First-principles data

formula	space group	case	theory	remark	result	expt.
HgTe	P3221	-	GGA-PBE	doubtful	mean electronic relative permittivity 14.24	HgTe (F-43m): electronic permittivity = 14 (reststrahlen reflectivity)
BN	F-43m	-	GGA-PBE	-	mean electronic relative permittivity 4.614	electronic permittivity = 4.46
diamond (carbon)	-	-	DFT-LDA	-	mean electronic relative permittivity 5.765; long-wavelength refractive index (mean over directions) 2.401; birefringence (extraordinary less ordinary index) 0.000	electronic permittivity = 5.7 (diamond, from n squared), refractive index = 2.4195 (diamond, at 589 nm); C (graphite, P63/mmc): size of the birefringence = 0.5 (single crystal)
SnO2	P63mc	+4.5% biaxial strain in the (0001) plane	PBE+D3(BJ)	doubtful	mean electronic relative permittivity 5.955	unstrained SnO2 (rutile, P42/mnm): electronic permittivity = 4
LiSbS2	P-3m1	-	GGA-PBEsol	doubtful	mean electronic relative permittivity 11.84; long-wavelength refractive index (mean over directions) 3.441	-
ordered ZnS0.5Se0.25Te0.25	Pmm2	-2% biaxial strain parallel to (010)	GGA-PBEsol	doubtful	mean electronic relative permittivity 7.336; long-wavelength refractive index (mean over directions) 2.708	-
NaAu3Se2	P-3m1	-	GGA-PBE	doubtful	mean electronic relative permittivity 7.993; long-wavelength refractive index (mean over directions) 2.827	-
ScInGaN3	Imm2	biaxially strained by +2.4% in the (001) plane, cell otherwise fixed	GGA-PBEsol	doubtful	mean electronic relative permittivity 7.239; long-wavelength refractive index (mean over directions) 2.691	-
ordered Sc0.6Al0.2Ga0.2N	Imm2	-	GGA-PBE	doubtful	mean electronic relative permittivity 9.040; long-wavelength refractive index (mean over directions) 3.007	-
cubic SbK3	-	-	GGA-PBE	doubtful	mean electronic relative permittivity 7.735; long-wavelength refractive index (mean over directions) 2.781	-
GeTiO4	F-43m	-4.5% biaxial strain parallel to (001)	GGA-PBE	-	mean electronic relative permittivity 2.657; long-wavelength refractive index (mean over directions) 1.630; birefringence (extraordinary less ordinary index) 0.074	-
rocksalt magnesium telluride	-	-	GGA-PBEsol	-	mean electronic relative permittivity 8.888	-
zinc telluride (ZnTe)	-	-2% biaxial strain parallel to (110)	GGA-PBE	doubtful	mean electronic relative permittivity 9.022	unstrained ZnTe (F-43m): electronic permittivity = 7.28 (300 K)
silicon nitride (Si3N4)	Fd-3m	using the Ge3N4 cell parameters	r²SCAN+D3(BJ)	-	mean electronic relative permittivity 5.641; long-wavelength refractive index (mean over directions) 2.375; birefringence (extraordinary less ordinary index) 0.000	unstrained Si3N4 (amorphous): electronic permittivity = 3.8, refractive index = 2 (transparent range)
3C-SiC	F-43m	at 2 GPa	GGA-PBE	-	mean electronic relative permittivity 6.977; long-wavelength refractive index (mean over directions) 2.642; birefringence (extraordinary less ordinary index) 0.000	SiC (3C, F-43m) at ambient pressure: electronic permittivity = 6.52 (300 K); SiC (moissanite, P63mc) at ambient pressure: size of the birefringence = 0.043 (synthetic); SiC (β, F-43m) at ambient pressure: refractive index = 2.6525 (at 589 nm)
lithium niobite (LiNbO2)	-	+1% biaxial strain parallel to (0001)	DFT-LDA	-	mean electronic relative permittivity 8.761; long-wavelength refractive index (mean over directions) 2.960	-